[PBE+U] CaNiMn3O8 (space group R-3m): maximum spin magnetic moment on a single atom = 3.190 Bohr magnetons
[rVV10] SrCeNiO4 (space group I4mm): maximum spin magnetic moment on a single atom = 0.592 Bohr magnetons
[DFT (r2SCAN)] Be3CoFe8O16 (space group P-4m2): maximum spin magnetic moment on a single atom = 4.100 Bohr magnetons
[PBE+U] Lu3Sb3V2O14 (space group C2): maximum spin magnetic moment on a single atom = 2.730 Bohr magnetons
[PBE+U] LiMn2N2F2 (space group Cm), +0.5% biaxial strain in the (001) plane (remark: not the ground state): maximum spin magnetic moment on a single atom = 4.092 Bohr magnetons
[PBE+U] rhombohedral V2O3, FM state (remark: doubtful: it relaxed to a cell whose proportions differ from the given one's by over 8%): maximum spin magnetic moment on a single atom = 1.889 Bohr magnetons; vs measured: V2O3 (R-3c): ordered moment = 1.2 μB (for V)
[HSEsol] AgCrS2 (space group R3m), (0001) plane strained biaxially by +1%: maximum spin magnetic moment on a single atom = 2.797 Bohr magnetons; vs measured: AgCrS2 (R3m): ordered moment = 2.66 μB (for Cr, at 1.5 K, by neutron diffraction, on a powder)
[DFT (PBEsol)] YBaCuRuO5 (space group P4mm) (remark: doubtful): maximum spin magnetic moment on a single atom = 0.271 Bohr magnetons
[PBE+U] Cu6FeO4 (space group P42/nmc): maximum spin magnetic moment on a single atom = 3.700 Bohr magnetons
[PBE+U] TlVSi2O6 (space group C2/c): maximum spin magnetic moment on a single atom = 1.900 Bohr magnetons
[rev-vdW-DF2] CoZrH3 (space group Cmcm), FM state (remark: doubtful): maximum spin magnetic moment on a single atom = 0.185 Bohr magnetons
[DFT-LDA] ilmenite-type MnGeO3 (space group R-3): maximum spin magnetic moment on a single atom = 4.699 Bohr magnetons; vs measured: ordered moment = 4.6 μB (for Mn, 4.2 K, time-of-flight neutron powder diffraction)